Fe$_6$AlGa (P4/mmm), (1+1) SL
functional: WC
atomic volume: 11.6 Å³/atom

bcc silver
functional: rSCAN
atomic volume: 17.4 Å³/atom
observed: Ag (Fm-3m): volume 17.06 Å³/atom (diffraction)

Ba$_4$Pt$_2$CuAu (R3m), (1+1) SL
functional: r²SCAN
atomic volume: 39.0 Å³/atom

Po$_3$As$_2$ (R$\bar{3}$m)
functional: r2SCAN+D3(BJ)
atomic volume: 29.7 Å³/atom

zinc oxide (ZnO)
functional: DFT-LDA
atomic volume: 11.5 Å³/atom
observed: volume 11.80 Å³/atom (diffraction)

Ti$_4$InPb (C2/m), (2+2) SL
functional: GGA-PBEsol
atomic volume: 18.2 Å³/atom

TaMoRh$_2$ (P4/mmm), (3+3) SL
functional: r²SCAN
atomic volume: 15.1 Å³/atom

Na$_2$NiCuAs$_2$ (P$\bar{6}$m2)
functional: AM05
atomic volume: 20.0 Å³/atom

tantalum nitride (TaN) (P$\bar{6}$2m)
functional: SevenNet-0 (machine-learned potential)
atomic volume: 11.5 Å³/atom
observed: volume 11.34 Å³/atom (diffraction)

SnBiTe$_3$ (P2$_1$/m)
functional: r2SCAN+rVV10
atomic volume: 33.4 Å³/atom

4H-tin disulfide
functional: HSE06+D3
atomic volume: 23.5 Å³/atom

HfLi$_2$Ag$_2$Hg (Cm)
functional: HISS
atomic volume: 18.2 Å³/atom

SrCuAlN (P4/nmm)
functional: HSE12s
atomic volume: 17.4 Å³/atom

SnSiO4 (Cmmm)
functional: rigid-ion Morse (force field)
atomic volume: 10.1 Å³/atom

Ta3Ni2 (I4/mmm)
functional: r²SCAN
atomic volume: 15.1 Å³/atom

NiAs-type magnesium telluride (P6$_3$/mmc)
functional: SG4
atomic volume: 25.5 Å³/atom
observed: MgTe (P63mc): volume 33.00 Å³/atom (diffraction)

V5Pd (P4/mmm)
functional: AM05
atomic volume: 13.2 Å³/atom

SrZrN2 (R-3m)
functional: HSE
atomic volume: 14.5 Å³/atom

Pb2SeS (P4/mmm), 1 + 1 superlattice
functional: r2SCANh
atomic volume: 28.0 Å³/atom

Cu$_2$InGaO$_4$ (R$\bar{3}$m), (2+2) SL
functional: HSE
atomic volume: 12.3 Å³/atom

Y$_2$AgMg (Fm$\bar{3}$m)
functional: GGA-PBEsol
atomic volume: 24.6 Å³/atom

YLuBi$_2$O$_8$ (C2), (1+1) SL
functional: r²SCAN
atomic volume: 13.0 Å³/atom

AgAuIn$_4$ (P$\bar{3}$m1), (4+4) SL
functional: r²SCAN
atomic volume: 22.8 Å³/atom

CsKAu2Cl8 (C2), 1 + 1 superlattice
functional: HSE
atomic volume: 32.3 Å³/atom

K$_6$OS$_2$ (P$\bar{3}$m1)
functional: r²SCAN
atomic volume: 26.6 Å³/atom

B11 TiAg
functional: r²SCAN
atomic volume: 17.1 Å³/atom
observed: TiAg (P4/mmm): volume 17.17 Å³/atom (diffraction)

2H-indium arsenide
functional: HSE
atomic volume: 28.4 Å³/atom
observed: InAs (F-43m): volume 27.79 Å³/atom (diffraction)

BaSrMg$_2$Si$_2$ (P4mm)
functional: PET-OMAD-S (machine-learned potential)
atomic volume: 26.3 Å³/atom

CaTiSb$_2$ (R$\bar{3}$m)
functional: GGA-PBEsol
atomic volume: 25.3 Å³/atom

TlInSn$_2$Bi$_2$ (Pm), (1+1) SL
functional: GGA-PBEsol
atomic volume: 28.3 Å³/atom

Hf$_2$TaNbSi$_2$ (Pma2), (2+2) SL
functional: GGA-PBEsol
atomic volume: 16.9 Å³/atom

HfRuGe (Pnma)
functional: HSE
atomic volume: 16.4 Å³/atom